| Formula | Space group | Case | lab value | Theory | Result |
|---|---|---|---|---|---|
| Cu2GaAlTe4 | I-4 | - | Cu2GaAlTe4 (alloy, I-42d): band gap = 1.65 eV (film, optical absorption) | PBE0 | theoretical band-gap energy 2.18 eV |
| AlGaO₃ | No. 155 | strained +1.5% in shear between [112̄0] and [11̄00] | - | PBEsol | strain energy per atom 0.818 meV per atom; shear stress τ 1.901 GPa |
| Bi₂Ba₄PN | No. 38 | - | - | PBE | theoretical band-gap energy 0.00 eV |
| CuNa₂Cl₃ | No. 164 | - | - | PBEsol | V/N 19.5 Å³/atom |
| InAuO₂ | No. 166 | - | - | r²SCAN+rVV10 | Voigt–Reuss–Hill shear modulus 33.99 GPa; VRH Young's modulus 94.58 GPa; elastic stiffness constant C11 187.2 GPa; elastic stiffness constant C12 88.11 GPa; elastic stiffness constant C13 118.4 GPa |
| SnGeSi4 | P3m1 | - | - | HSE06 | theoretical minimum direct band gap 0.937 eV |
| InSc₂YN₄ | No. 25 | - | - | PBEsol | V/N 12.3 Å³/atom |
| MnNaAs | No. 129 | - | ordered moment = 4.01 μB (powder, for Mn, 14 K, neutron diffraction) | r2SCAN | maximum local spin moment 4.022 Bohr magnetons |